With r2SCAN, we obtain for Ti5In3 (space group P63/mcm) an enthalpy of formation of -0.13 eV atom⁻¹.
Calculations on rhombohedral CdHg4Se2Te3 (space group #160) with Stillinger-Weber (force field) (remark: without LO-TO splitting) yield an ω_max(Γ) of 238 cm^-1.
With WC, we obtain for rhombohedral Al6AsN5 (space group #146) (remark: doubtful: it includes the strain energy of another functional's geometry) an enthalpy of formation of -1.11 eV atom⁻¹.
With PBEsol, we obtain for monoclinic AlNa2O4V (space group #10) (remark: not the ground state) a density of states within about 0.4 eV of the Fermi energy of 0.461 states/eV per atom and a largest on-site spin moment of 1.612 Bohr magnetons.
Calculations on monoclinic C14H24Ge2 (space group #12) with HSE06+D3 yield a cell length a of 14.11 Å, a b-axis lattice constant of 10.60 Å, a unit cell dimension c of 5.617 Å, a D_calc of 1.398 g/cm³, an average distance from each atom to its closest neighbor of 1.136 Å and a β (conventional cell) of 107.3 degrees.
Calculations on 36H-CSi (ε_biax = +1% in the (0001) plane) with PBEsol yield an E(ε) − E(0) of 3.762 meV per atom and a half-trace of the in-plane stress tensor (compression negative) of 5.722 GPa.
With r2SCAN, we obtain for triclinic Os2SSb2Te (space group #2) (under uniaxial strain of -3.6% in the [010] direction, other dimensions fixed) a theoretical E_g^dir of 1.024 eV.
With PBEsol+DMFT, we obtain for MgMnSe2 (space group P-4m2) (at 3 GPa) a largest local d moment surviving at long times in the paramagnet of 4.781 Bohr magnetons and a largest unscreened (instantaneous) d-shell local moment of 4.804 Bohr magnetons.
As measured, CaO3Ti (orthorhombic perovskite, Pnma) has a smallest direct gap of 3.5 eV (Gamma-Gamma, approximate). Calculations on tetragonal CaO3Ti (space group #127) with r2SCAN yield a theoretical E_g^dir of 2.598 eV.
As measured, Cl3Cr (R-3) has an ordered moment of 2.86 μB (for Cr, at 5.5 K, by neutron diffraction, on a single crystal). Calculations on cubic Cl3Cr (space group #221) with PBEsol (remark: not the ground state) yield a density of states within about 0.2 eV of the Fermi energy of 1.216 states/eV per atom, an average band velocity magnitude at E_F of 1.581 10⁵ m/s, a spin polarization near the Fermi level of 99.90 % and a largest on-site spin moment of 2.623 Bohr magnetons.
Calculations on Sc2MnFeIr2Al2 (space group P-4m2) with PBEsol+SOC yield a magnetic moment per atom of 0.37 μB/atom.
Experiment gives unstrained AgAlSe2 (I-42d) a band gap of 2.7 eV (powder, diffuse reflectance). With DD-RSH-CAM, we obtain for chalcopyrite AgAlSe2 (space group I-42d) (+1% biaxial strain in the (001) plane, other dimensions held) a theoretical E_g^dir of 2.615 eV.